Simulation summary

| Compound | Space group | System | Method | Remark | Highest Γ-point phonon frequency [1/cm] | experimental value |
|---|---|---|---|---|---|---|
| Ag3CrH6 | C2/m | - | DFT (PBEsol) | without LO-TO splitting | 1543 | - |
| CuAg5 | Cmmm | - | PET-OMat-S (machine-learned potential) | without LO-TO splitting | 165 | - |
| orthorhombic C₁₃H₉NSe | P2₁2₁2₁, No. 19 | at 2 GPa | HSE06+D3(BJ) | without LO-TO splitting | 3266 | - |
| monoclinic ordered Sc₄BNSe₁.₅S₀.₅ | C2/m, No. 12 | - | PET-OMAD-S (machine-learned potential) | without LO-TO splitting | 551 | - |
| TiWS3Se | P3m1 | - | rVV10 | without LO-TO splitting | 389 | - |
| monoclinic ordered InGa₀.₅Al₀.₅O₃ | Cm, No. 8 | - | SevenNet-0 (machine-learned potential) | without LO-TO splitting | 677 | - |
| monoclinic C₂₉H₂₃OP | Cc, No. 9 | at 0.5 GPa | r²SCAN+D3(BJ) | without LO-TO splitting | 3220 | - |
| rhombohedral Ca₄NiO₆ | R3̄c, No. 167 | - | PET-OMAD-S (machine-learned potential) | without LO-TO splitting | 556 | - |
| orthorhombic CoPt₃ | Pmmn, No. 59 | - | SevenNet-l3i5 (machine-learned potential) | without LO-TO splitting | 192 | - |
| tetragonal ordered W₁.₅Mo₁.₅Pt | P4̄m2, No. 115 | - | PET-OMat-S (machine-learned potential) | without LO-TO splitting | 209 | - |
| monoclinic TiNb₃Co₂Si₄ | C2, No. 5 | - | PET-OMat-S (machine-learned potential) | without LO-TO splitting | 470 | - |
| tetragonal Pt₅Cu₃ | P4/mmm, No. 123 | - | MACE-MPA-0 (machine-learned potential) | without LO-TO splitting | 203 | - |
| orthorhombic Ba₃Si₂Ge₂ | Immm, No. 71 | - | DFT (PBEsol) | without LO-TO splitting | 385 | - |
| Nb2Ru | P-3m1 | - | DFT (PBEsol) | without LO-TO splitting | 249 | - |
| rhombohedral ordered Cd₀.₅Hg₀.₅S₀.₂₅Se₀.₇₅ | R3m, No. 160 | - | PET-MAD-S 1.6 (machine-learned potential) | without LO-TO splitting | 263 | - |
| tetragonal La₂Lu₂Ge₂O | I4/mmm, No. 139 | - | SevenNet-0 (machine-learned potential) | without LO-TO splitting | 268 | - |
| cesium silver bismuth bromide double perovskite | - | +2% biaxial strain in the (111) plane | DFT (PBEsol) | without LO-TO splitting | 170 | unstrained Cs2AgBiBr6 (Fm-3m): highest zone-centre phonon 175 cm⁻¹ (single crystal, Raman spectroscopy at 532 nm) |
| monoclinic La₃B₂C₂O₂ | C2/m, No. 12 | - | MACE-MPA-0 (machine-learned potential) | without LO-TO splitting | 971 | - |
| monoclinic Pt₁₆ZrBi | C2/m, No. 12 | - | DFT (PBEsol) | without LO-TO splitting | 206 | - |
| tetragonal Fe₄Pt₄Ni | I4/mmm, No. 139 | - | EAM (force field) | without LO-TO splitting | 271 | - |
| Sn3Be2Se4Te | R3m | - | PET-OMat-S (machine-learned potential) | without LO-TO splitting | 468 | - |
| orthorhombic Au₄AgSb | Cmmm, No. 65 | - | DFT (PBEsol) | without LO-TO splitting | 147 | - |
| monoclinic Ba₂Sr₂TiGeS₈ | Pm, No. 6 | - | PET-OMAD-S+D3(BJ) (machine-learned potential) | without LO-TO splitting | 475 | - |
| CaHfN2 | Pmmn | - | PET-OMat-S (machine-learned potential) | without LO-TO splitting | 732 | - |
| NbS2 | - | sheet | SevenNet-0 (machine-learned potential) | without LO-TO splitting | 343 | - |
| rhombohedral ordered Mg₀.₇₅Zn₀.₂₅S₀.₂₅Te₀.₇₅ | R3m, No. 160 | - | PET-OMat-S (machine-learned potential) | without LO-TO splitting | 348 | - |
| rhombohedral Ti₂NiAl₃ | R3̄m, No. 166 | - | hybrid DFT (HSE06) | without LO-TO splitting | 538 | - |
| monoclinic W₄CoAl₃ | Cm, No. 8 | - | PET-OMat-S (machine-learned potential) | without LO-TO splitting | 358 | - |
| rhombohedral YGaCl₆ | R3̄, No. 148 | - | DFT (PBEsol) | without LO-TO splitting | 320 | - |
| trigonal AgIrS₂ | P3̄m1, No. 164 | - | DFT (LDA) | doubtful: it relaxed to a cell whose proportions differ from the given one's by over 8%; without LO-TO splitting | 326 | - |
| orthorhombic ordered Cs₁.₅Li₀.₅PdH₂ | Amm2, No. 38 | - | PET-MAD-S 1.6+D3(BJ) (machine-learned potential) | without LO-TO splitting | 1735 | - |
| monoclinic CoCu₂Sn₄ | C2/m, No. 12 | - | DFT (PBEsol) | without LO-TO splitting | 255 | - |